Computed values

compound & symmetry & experiment & theory & remark & result \\
\hline
RbMg$_2$InCl$_6$ & P6$_3$/mmc & - & HSE06+D3 & - & formation energy -1.94 eV/atom \\
PbTh$_2$O$_2$ & I4/mmm & - & r2SCAN & - & formation energy -2.70 eV/atom \\
CaGe2F6 & P21/c & - & r2SCAN+rVV10 & - & density ρ 2.82 g/cc; atomisation energy per atom 4.61 eV/atom \\
SrGa2O4 & P6322 & - & a calculation of effective masses (r2SCAN on HSE06's structure, without spin-orbit coupling) & - & mean hole effective mass m$_h$* 4.27 mₑ; DOS effective mass of electrons m$_{de}$ 0.38 mₑ; lightest principal electron mass 0.36 mₑ; largest principal value of the conduction-band effective mass tensor 0.46 mₑ; interband spacing to the next-higher band at the electron band edge 2.16 eV; m*$_{DOS}$,h 9.97 mₑ \\
NaPrCl$_4$ & P3 & - & HSE06 & 4f levels left out & calculated minimum direct band gap 5.83 eV \\
NaBaBiF$_6$ & P3 & - & at 0 K, r2SCAN & - & max. clamped EO coefficient r$_{ij}$ 8.40 pm/V; n³r^S in the optimum orientation 36.2 pm/V; maximum ratio of clamped n³r to the dielectric constant in the field direction 2.66 pm/V \\
Lu$_2$AgAuO$_4$ & P2/m & - & HSE06 & - & calculated minimum direct band gap 3.87 eV \\
BaGeP$_2$S$_6$ & P2$_1$ & - & r2SCAN+rVV10 & - & formation energy -0.82 eV/atom \\
Th3Tl5 & Cmcm & - & r2SCAN+rVV10 & - & signed spin polarisation of the current (majority +, minority −) 0.0 %; rms Fermi velocity 3.72 10⁵ m/s; lowest Drude plasma frequency in any crystal direction 2.54 eV; ρλ product 28.6 10⁻¹⁶ Ω m²; ρλ figure of merit along the optimum axis 28.1 10⁻¹⁶ Ω m²; ρλ along the worst axis 29.3 10⁻¹⁶ Ω m² \\
MgTcP & P4/nmm & - & r2SCAN, Reuss's bound at 300 K & - & B$_R$ (300 K, r2SCAN) 125.4 GPa \\
Co$_3$Te$_4$ & C2/m & - & r2SCAN+rVV10 & - & formation energy -0.04 eV/atom \\
Na2CoTe2F & P-3m1 & - & r2SCAN+rVV10 & - & net magnetization 0.00 μ_B/atom \\
TaPt$_2$Cu & I4/mmm & - & PBE & - & formation energy -0.57 eV/atom \\
TlLaCd$_2$Se$_4$ & P$\bar{3}$m1 & - & r2SCAN+rVV10 & - & effective hole mass m$_h$* along the direction of largest mass 0.89 mₑ; energy separation to the next band at the valence band maximum 0.70 eV; minimum energy separation to the next conduction band for states near the CBM 1.53 eV; minimum splitting between the top two valence bands near the VBM 0.45 eV; splitting between the spin-up and spin-down conduction band minima 0.00 eV; splitting between the spin-up and spin-down valence band maxima 0.00 eV \\
3R-MoS$_2$ & R3m & - & HSE06+D3 & - & net magnetization 0.00 μ_B/atom \\
Na5CaO2 & R-3m & - & r2SCAN & - & r2SCAN resistivity of a square wire of width 8 nm at 300 K 20.2 uOhm cm \\
NiAs-type BaO & P63/mmc & BaO (Fm-3m): band gap = 4.2 eV (single crystal) & HSE06 & - & calculated band gap E$_g$ 3.80 eV \\
inverse Heusler Fe2CoSi & F-43m & saturation moment per atom = 1.3 μB (polycrystal, 1.8 K, SQUID magnetometry) & r2SCAN & - & maximum local magnetic moment 2.81 μB; magnetization 1.42 T; Fermi-level spin polarization magnitude 15 %; E(lowest non-FM order) − E(FM) 127 meV per magnetic atom \\
Mg$_2$CdCl$_6$ & P$\bar{3}$1m & - & r2SCAN+rVV10 & - & highest Γ-point phonon frequency without LO–TO splitting 315 cm⁻¹; Raman shift of the strongest line from 120 to 400 cm⁻¹ 243 cm⁻¹; Raman efficiency of the most intense line between 120 and 400 cm⁻¹ 158.3 10⁻⁹ per cm and steradian; total Raman efficiency S$_{tot}$ in the 120–400 cm⁻¹ window without LO lines 183.0 10⁻⁹ per cm and steradian; peak area of the strongest Raman mode in the 120–400 cm⁻¹ region normalized to the area of the entire spectrum 86 % \\
IBr$_2$Cl & P2$_1$/m & - & r2SCAN+rVV10 & - & net magnetization 0.00 μ_B/atom \\
monoclinic AgAsBr$_{2}$Hg$_{2}$ & P2$_{1}$ & - & r2SCAN & - & net magnetization 0.00 μ_B/atom \\
defect chalcopyrite ZnGa2Te4 & I-4 & - & at 0 K, r2SCAN+rVV10 & - & max. clamped EO coefficient r$_{ij}$ 5.71 pm/V; largest product of refractive index cubed and clamped Pockels coefficient 156.5 pm/V; clamped n³r/ε in the optimal direction (ε parallel to the applied field) 13.47 pm/V \\
AcTeBr & P4/nmm & - & r2SCAN+rVV10, at 300 K with vibrations & - & equilibrium volume at 300 K (r2SCAN + phonons) 33.41 A^3/atom \\
InSnCl3 & Cmc21 & - & HSE06 & - & calculated band gap E$_g$ 2.51 eV \\